compound	space group	case	method	remark	result	experiment
T2-MgAl2C2	P-3m1, trigonal	ε_[11-20] = +1%, uniaxial	DFT (PBE)	-	average electron effective mass 0.36 mₑ	-
C15 LaPt2	-	-	DFT (PBEsol)	-	dimensionless electron–phonon coupling λel-ph 0.202; mean free path of electrons at 300 K 9.592 nm	-
α-LiAlO2	R-3m	at 3 GPa	rigid-ion Morse (force field)	-	average volume per atom 8 Å³/atom	LiAlO2 (P41212) at ambient pressure: volume = 10.43 Å³/atom (345 K, diffraction)
rutile germanium(IV) oxide	P4_2/mnm, tetragonal	(001) in-plane biaxial strain of +1.5%	DFT (PBEsol)	-	perpendicular strain ε⊥ along the (001) normal -0.875 %	-
AlBNP	P3m1	+1% uniaxial strain along [11-20], other dimensions held	rSCAN	-	hole conductivity effective mass (directional harmonic mean) 0.374 mₑ	-
chalcopyrite lithium gallium ditelluride	I-42d, tetragonal	-	DFT (LDA)	-	average volume per atom 28 Å³/atom	-
tetragonal WSiC2	P-4m2, tetragonal	-	PET-OMAD-S (machine-learned potential)	doubtful: the cell is unstable against strain in DFT	arithmetic mean of the Voigt and Reuss shear moduli 41.91 GPa; VRH Young's modulus 118.6 GPa; elastic constant C11 345.9 GPa; elastic constant C12 126.6 GPa; elastic constant C13 201.0 GPa; elastic constant C33 370.4 GPa	-
rhombohedral AlBAs2	R3m, rhombohedral	-	PBE+D3(BJ)	-	average volume per atom 18 Å³/atom	-